## S<sub>2</sub>SnSr (space group Pmn2<sub>1</sub>), neutral V<sub>S</sub> (next to 5 Sn and 1 Sr), 32-atom supercell
HSE06 hybrid DFT results
calculated max. energy gap near E<sub>F</sub>: 0.510 eV
calculated E<sub>LUMO</sub> − E<sub>HOMO</sub>: 0.510 eV

## BGa<sub>4</sub>In<sub>2</sub>P<sub>7</sub> (space group Cm), neutral V<sub>P</sub> (site 5 of 7), 28-atom supercell
HSE06 hybrid DFT results
calculated max. energy gap near E<sub>F</sub>: 0.616 eV
calculated E<sub>LUMO</sub> − E<sub>HOMO</sub>: 0.000 eV

## Al<sub>6</sub>BP<sub>7</sub> (space group R3m)
PBEsol+D3(BJ) results
calculated max. energy gap near E<sub>F</sub>: 1.058 eV
calculated E<sub>LUMO</sub> − E<sub>HOMO</sub>: 1.058 eV

## akimotoite (MgSiO3) (space group R-3)
r2SCANh results
calculated max. energy gap near E<sub>F</sub>: 8.034 eV
calculated E<sub>LUMO</sub> − E<sub>HOMO</sub>: 8.034 eV
observed: MgSiO3 (enstatite, Pbca): band gap 8.8 eV (300 K, normal-incidence specular reflectance)

## Al<sub>4</sub>As<sub>3</sub>Ga<sub>2</sub>P<sub>3</sub> (space group Pmm2), In<sub>Ga</sub> (next to 2 As and 2 P), on 1 of 4 sublattice sites
r2SCANh results
calculated max. energy gap near E<sub>F</sub>: 2.112 eV
calculated E<sub>LUMO</sub> − E<sub>HOMO</sub>: 2.112 eV

## Cd<sub>5</sub>S<sub>2</sub>Se<sub>2</sub>Te (space group P1)
HSE06 hybrid DFT results
calculated max. energy gap near E<sub>F</sub>: 1.226 eV
calculated E<sub>LUMO</sub> − E<sub>HOMO</sub>: 1.226 eV

## WSSe (space group P-6m2), Mo substituting for W (next to 6 S), 1 in 8
PBE0@PBE results
calculated max. energy gap near E<sub>F</sub>: 1.828 eV
calculated E<sub>LUMO</sub> − E<sub>HOMO</sub>: 1.828 eV
observed: WSSe (P3m1): optical gap 1.84 eV (film, 1 layer, photoluminescence band centre)

## NiO<sub>3</sub>Pt (space group R-3), F<sub>O</sub>, on 1 of 24 sublattice sites
r2SCAN0 results
remark: not the ground state; doubtful
calculated max. energy gap near E<sub>F</sub>: 3.619 eV
calculated E<sub>LUMO</sub> − E<sub>HOMO</sub>: 3.619 eV
total magnetization of the cell: 15 μB